DFT results

With HSE06@PBE, we obtain for a 2D slab of cadmium dichloride [R-3m] (5 ML) a calculated energy gap of 4.91 eV. When bulk CdCl2 (R-3m) is measured, the band gap is 6.4 eV (single crystal, near-normal-incidence reflectance).